Simulation summary

monoclinic NaLiVO₂ [Pm]; GGA-PBEsol; magnetic moment: 0.00 μB/atom
cubic SnS [Fm3̄m], on the lattice of SnSe; GGA-PBE; arithmetic mean of the Voigt and Reuss shear moduli: 25.04 GPa; Young's modulus (Voigt–Reuss–Hill average): 60.07 GPa; elastic tensor component C11: 77.98 GPa; elastic tensor component C12: 11.00 GPa; elastic tensor component C44: 20.58 GPa; ν_VRH: 0.200 [observed: unstrained SnS (Pnma): shear modulus = 14.5 GPa (ultrasonic pulse echo), Young's modulus = 39.6 GPa (ultrasonic pulse echo), Poisson's ratio = 0.251 (polycrystal, 97% dense, ultrasonic longitudinal and transverse speeds)]
orthorhombic SrHfO₃ [Cmcm]; GGA-PBEsol; E_form: -3.49 eV/atom [observed: SrHfO3 (monoclinic): formation enthalpy = -1827 kJ/mol]
cubic GaAs [F4̄3m], on the lattice of GaP; GGA-PBE (remark: without LO-TO splitting); ω_max(Γ): 294 cm⁻¹ [observed: unstrained GaAs (F-43m): highest zone-centre phonon = 268.2 cm⁻¹ (far-infrared ellipsometry)]